compound, symmetry, theory, remark, result, measured
B2 RhAl, Pm-3m, "PET-OMat (a learned potential that was trained on PBE), at its own relaxed structure and not DFT's", -, V/N 13.5 Å³/atom, -
Ru2Si3 (diruthenium trisilicide), Pbcn, HSEsol, -, formation energy from the elements -0.84 eV/atom, -
Tm2CdS4 thiospinel, -, PBE0, -, a 11.123 Å, a = 11.1 Å (spinel)
Na3VB6O13, P2_12_12_1, optB86b-vdW, -, a 7.670 Å; unit-cell parameter b 10.218 Å; c 12.444 Å, "a = 7.736, b = 10.188, c = 12.57 Å (273 K, diffraction, on the paper's own axes)"
chalcocyanite (cupric sulfate), -, revPBE+D3, "of the electrons alone, at long wavelengths", refractive index (RI) 2.66; optical birefringence 0.292, "refractive index 1.733 (chalcocyanite, at 589 nm)"
AlBr3 (aluminium tribromide), P2_1/c, HSEsol, it relaxed far from the starting structure, theoretical smallest direct gap 5.47 eV, -
gamma-CuTi-type TiAg, -, DFT (PBEsol), -, V/N 16.6 Å³/atom, TiAg (P4/mmm): volume 17.17 Å³/atom (diffraction)
rocksalt stannous telluride, -, BLYP, -, highest Γ phonon frequency (with NAC) 97.7 cm⁻¹; LO(Γ) frequency 97.7 cm⁻¹, "zone-centre LO phonon 17 meV (rock salt, 300 K)"
tetragonal CsAuI3 perovskite, I4/mmm, DFT (PBEsol), -, a 8.144 Å; c 11.928 Å, "a = 8.284, c = 12.092 Å (tetragonal distorted perovskite, powder X-ray diffraction)"
CuSiO3·H2O dioptase, -, B3LYP, -, C33 172 GPa; C44 45.0 GPa; C66 42.1 GPa, -
FeBr2 (iron dibromide), P-3m1, r2SCAN+U+rVV10, -, formation energy from the elements -0.84 eV/atom, "formation enthalpy -60.02 kcal/mol, or -0.8676 eV/atom (298 K)"
Zn2Mo3O8, P63mc, DFT-LDA, -, formation energy from the elements -2.14 eV/atom, -